DFT results

Within PET-OMat-S (machine-learned potential), NiPtCo4 [P6/mmm] is found to have a bulk modulus of 192 GPa.

VB [Pnma] was studied in MS1, where its DOS near EF (about ±0.4 eV) equals 0.278 states/eV per atom.

W2IrPt5 [Amm2] was studied in DFT-PBEsol, where its DOS near EF (about ±0.4 eV) equals 0.694 states/eV per atom.

Within PET-MAD-S 1.6 (machine-learned potential), BeMgCa2Sb2H2 [P3m1] (1/1 SL) is found to have a bulk modulus of 44 GPa.

Au2SrBaSi2 [P-6m2] (4/4 SL) was studied in DFT-PBEsol, where its DOS near EF (about ±0.4 eV) equals 0.600 states/eV per atom.

Cu4Rh [I4/m] was studied in DFT-PBEsol (remark: doubtful: the average over energy may be far from the value at the Fermi level itself, and can even change the other way), where its DOS near EF (about ±0.4 eV) equals 0.654 states/eV per atom.

Within DFT-r2SCAN, ordered Mo0.5W0.5Pt2 [Pmmm] (1/1 SL) is found to have a ρ of 19.32 g/cm³, an average nearest-neighbor distance ⟨dNN⟩ of 2.732 Å, an a-axis length of 2.768 Å, a b-axis length of 3.963 Å, a c lattice constant of 8.308 Å and an avg. distance from W to its 12 NNs of 2.774 Å.

CdTi [P4/nmm] was studied in DFT-HSE06 (remark: doubtful: it includes the strain energy of another functional's geometry), where its formation energy equals -0.06 eV per atom.

Experimentally, TaS2 (Fmm2) has a volume of 35.06 Å³/atom (diffraction). Within rVV10, 1T-TaS2 is found to have a mean atomic volume of 19.9 Å³/atom.

Within PBEsol+DMFT, SnNi2Gd2Ge [P-6m2] (1/1 SL) (remark: 4f levels left out) is found to have a computed band gap of 0.00 eV.

Within DFT-r2SCAN, ordered ZnSe0.5S0.5 [P-4m2] (1/1 SL) is found to have a harmonic mean of the directional hole effective masses of 0.360 m_e.

AlInCu2S2Te2 [P1] was studied in DFT-r2SCAN, where its formation energy equals -0.57 eV per atom.

Within PET-OMAD-S+D3(BJ) (machine-learned potential), Ca4Ba2SeTe5 [C2/m] is found to have a bulk modulus of 41 GPa.

Pb2SrBaBr2 [R-3m] (2/2 SL) was studied in SevenNet-l3i5 (machine-learned potential), where its bulk modulus equals 24 GPa.

InScK2O4 [P-3m1] (1/1 SL) was studied in DFT-HSE06, where its computed band gap equals 4.24 eV.

Ba2Mg2BiSbH2 [P4mm] (1 + 1 superlattice) was studied in PET-OMat-S (machine-learned potential), where its bulk modulus equals 28 GPa.